compound	space group	experimental value	functional	result
Ta2Nb2As4Sb3P	Cm	-	DFT-PBEsol	density 9.035 g/cc; average nearest-neighbor distance 2.637 Å; lattice parameter along the a axis 9.688 Å; b-axis length 3.456 Å; cell parameter along the c axis 13.75 Å; conventional-cell β 96.81 degrees
LuSc3S4	Pm-3m	-	DFT-PBE	density 4.977 g/cc; average nearest-neighbor distance 2.634 Å; lattice parameter along the a axis 5.268 Å; Sc–neighbour distance averaged over the 6 closest atoms 2.634 Å; Lu–neighbour distance averaged over the 6 closest atoms 2.634 Å
Hf2GeSi3N8	Pm	-	DFT-PBE	density 5.783 g/cc; average nearest-neighbor distance 1.808 Å; lattice parameter along the a axis 7.988 Å; b-axis length 3.112 Å; cell parameter along the c axis 8.012 Å; conventional-cell β 115.5 degrees
In2GaAlS6	R3	-	DFT (r2SCAN)	density 4.340 g/cc; average nearest-neighbor distance 2.421 Å; lattice parameter along the a axis 6.354 Å; cell parameter along the c axis 17.03 Å; Ga–neighbour distance averaged over the 6 closest atoms 2.506 Å; In–neighbour distance averaged over the 6 closest atoms 2.616 Å
Lu2Zn17	R-3m	a = 8.922, c = 13.102 Å (diffraction)	DFT (r2SCAN)	density 8.389 g/cc; average nearest-neighbor distance 2.582 Å; lattice parameter along the a axis 8.812 Å; cell parameter along the c axis 12.90 Å; Lu–neighbour distance averaged over the 19 closest atoms 3.218 Å
Y4Sc2AlInN8	P1	-	DFT-PBE	density 5.471 g/cc; average nearest-neighbor distance 2.183 Å; lattice parameter along the a axis 5.740 Å; b-axis length 6.678 Å; cell parameter along the c axis 6.684 Å; In–neighbour distance averaged over the 6 closest atoms 2.419 Å
Sn2AsP	P4/mmm	-	DFT-PBE	density 6.138 g/cc; average nearest-neighbor distance 2.852 Å; P–neighbour distance averaged over the 6 closest atoms 2.853 Å; As–neighbour distance averaged over the 6 closest atoms 2.853 Å
Si7Ge2C2Sn3	Cm	-	DFT-PBE	density 4.218 g/cc; average nearest-neighbor distance 2.192 Å; lattice parameter along the a axis 17.04 Å; b-axis length 3.868 Å; cell parameter along the c axis 9.301 Å; conventional-cell β 112.0 degrees
La2YAl3O9	P-3m1	-	DFT-PBE	density 6.066 g/cc; average nearest-neighbor distance 2.040 Å; lattice parameter along the a axis 5.347 Å; cell parameter along the c axis 6.541 Å; La–neighbour distance averaged over the 12 closest atoms 2.681 Å; Y–neighbour distance averaged over the 12 closest atoms 2.655 Å
LaSc3Co4Te4	P-43m	-	DFT-PBE	density 7.090 g/cc; average nearest-neighbor distance 2.660 Å; lattice parameter along the a axis 6.205 Å; Sc–neighbour distance averaged over the 4 closest atoms 2.660 Å; La–neighbour distance averaged over the 4 closest atoms 2.769 Å
GaBAl4N6	Cm	-	DFT-PBE	density 3.759 g/cc; average nearest-neighbor distance 1.799 Å; lattice parameter along the a axis 11.17 Å; b-axis length 3.060 Å; cell parameter along the c axis 7.296 Å; conventional-cell β 105.0 degrees
Be2SiGeAs4	I-4	-	DFT-PBE	density 4.379 g/cc; average nearest-neighbor distance 2.305 Å; lattice parameter along the a axis 5.409 Å; cell parameter along the c axis 10.85 Å; Ge–neighbour distance averaged over the 4 closest atoms 2.463 Å; Si–neighbour distance averaged over the 4 closest atoms 2.393 Å
PdPt3Al3Ge	P1	-	DFT-PBEsol	density 12.03 g/cc; average nearest-neighbor distance 2.588 Å; lattice parameter along the a axis 4.874 Å; b-axis length 4.888 Å; cell parameter along the c axis 4.896 Å; Pd–neighbour distance averaged over the 7 closest atoms 2.615 Å
Mg4SnGeSi2N8	P1	-	DFT-PBE	density 3.974 g/cc; average nearest-neighbor distance 1.879 Å; lattice parameter along the a axis 5.165 Å; b-axis length 5.544 Å; cell parameter along the c axis 6.666 Å; Ge–neighbour distance averaged over the 4 closest atoms 1.888 Å
Ni2CuAu5	P2/m	-	DFT (LDA)	density 16.77 g/cc; average nearest-neighbor distance 2.632 Å; lattice parameter along the a axis 4.761 Å; b-axis length 2.801 Å; cell parameter along the c axis 8.828 Å; conventional-cell β 101.3 degrees
CoNiAl2	P4/mmm	-	DFT-PBEsol	density 6.180 g/cc; average nearest-neighbor distance 2.465 Å; Co–neighbour distance averaged over the 8 closest atoms 2.465 Å; Ni–neighbour distance averaged over the 8 closest atoms 2.465 Å
Cd8Se4Te3S	R3m	-	DFT-PBE	density 5.353 g/cc; average nearest-neighbor distance 2.688 Å; lattice parameter along the a axis 8.945 Å; cell parameter along the c axis 21.89 Å; Te–neighbour distance averaged over the 4 closest atoms 2.822 Å; S–neighbour distance averaged over the 4 closest atoms 2.621 Å
Nb4W2TaMo3	Amm2	-	DFT (r2SCAN)	density 11.95 g/cc; average nearest-neighbor distance 2.745 Å; lattice parameter along the a axis 3.215 Å; b-axis length 4.549 Å; cell parameter along the c axis 22.96 Å; Mo–neighbour distance averaged over the 8 closest atoms 2.763 Å
Hg3Zn2Te5	Imm2	-	DFT (r2SCAN)	density 6.990 g/cc; average nearest-neighbor distance 2.721 Å; lattice parameter along the a axis 4.510 Å; b-axis length 22.64 Å; cell parameter along the c axis 6.378 Å; Hg–neighbour distance averaged over the 4 closest atoms 2.833 Å
cubic perovskite barium titanate	-	density 6.02 g/cm³ (cubic), a = 4.009 Å (cubic perovskite, above 125 C)	DFT-PBE	density 5.928 g/cc; average nearest-neighbor distance 2.180 Å; lattice parameter along the a axis 4.027 Å; Ba–neighbour distance averaged over the 12 closest atoms 2.848 Å
HfTiCl8	P2	-	PBE+D3(BJ)	density 3.208 g/cc; average nearest-neighbor distance 2.320 Å; lattice parameter along the a axis 6.061 Å; b-axis length 7.343 Å; cell parameter along the c axis 6.230 Å; conventional-cell β 107.8 degrees
LuZrPt4	C2/m	-	DFT-PBE	density 15.80 g/cc; average nearest-neighbor distance 2.827 Å; lattice parameter along the a axis 9.539 Å; b-axis length 3.558 Å; cell parameter along the c axis 6.942 Å; conventional-cell β 111.0 degrees
Hf2ZrTiO8	I-4	-	DFT-PBEsol	density 8.039 g/cc; average nearest-neighbor distance 1.972 Å; lattice parameter along the a axis 4.999 Å; cell parameter along the c axis 10.32 Å; Zr–neighbour distance averaged over the 4 closest atoms 2.051 Å; Hf–neighbour distance averaged over the 4 closest atoms 2.103 Å
Ba3Al3SiGe2	R32	-	DFT (r2SCAN)	density 4.359 g/cc; average nearest-neighbor distance 2.860 Å; lattice parameter along the a axis 7.507 Å; cell parameter along the c axis 15.61 Å; Ge–neighbour distance averaged over the 3 closest atoms 2.514 Å; Si–neighbour distance averaged over the 3 closest atoms 2.479 Å
Si6CSnGe4	Cm	-	DFT-PBE	density 3.999 g/cc; average nearest-neighbor distance 2.278 Å; lattice parameter along the a axis 16.82 Å; b-axis length 3.832 Å; cell parameter along the c axis 7.791 Å; conventional-cell β 102.8 degrees
Co3Ni3Sn4Te3S	Cm	-	DFT-PBEsol	density 8.243 g/cc; average nearest-neighbor distance 2.409 Å; lattice parameter along the a axis 10.61 Å; b-axis length 5.337 Å; cell parameter along the c axis 9.262 Å; conventional-cell β 107.3 degrees
Mg4AlInB12	Immm	-	DFT-PBEsol	density 3.563 g/cc; average nearest-neighbor distance 2.000 Å; lattice parameter along the a axis 3.085 Å; b-axis length 5.340 Å; cell parameter along the c axis 20.86 Å; Al–neighbour distance averaged over the 12 closest atoms 2.471 Å
Cu7AuAg4Sn4	P-43m	-	DFT (r2SCAN)	density 9.962 g/cc; average nearest-neighbor distance 2.721 Å; lattice parameter along the a axis 6.367 Å; Cu–neighbour distance averaged over the 8 closest atoms 2.748 Å; Au–neighbour distance averaged over the 8 closest atoms 2.824 Å
Sc2FeCoRh2	C2/m	-	DFT-PBE	density 7.430 g/cc; average nearest-neighbor distance 2.583 Å; Fe–neighbour distance averaged over the 6 closest atoms 2.471 Å; Co–neighbour distance averaged over the 6 closest atoms 2.511 Å
Bi4Sb3As	R3m	-	DFT-PBEsol	density 8.455 g/cc; average nearest-neighbor distance 2.916 Å; lattice parameter along the a axis 8.742 Å; cell parameter along the c axis 11.36 Å; Sb–neighbour distance averaged over the 6 closest atoms 3.169 Å; As–neighbour distance averaged over the 6 closest atoms 3.166 Å
Tl3Al3P3Sb2As	P31m	-	DFT-PBEsol	density 5.667 g/cc; average nearest-neighbor distance 2.488 Å; lattice parameter along the a axis 7.343 Å; cell parameter along the c axis 6.937 Å; As–neighbour distance averaged over the 4 closest atoms 2.528 Å; Sb–neighbour distance averaged over the 4 closest atoms 2.709 Å
CsTlTiF6	P3m1	-	DFT-PBEsol	density 5.195 g/cc; average nearest-neighbor distance 2.113 Å; lattice parameter along the a axis 6.021 Å; cell parameter along the c axis 5.082 Å; Tl–neighbour distance averaged over the 12 closest atoms 3.104 Å; Cs–neighbour distance averaged over the 12 closest atoms 3.137 Å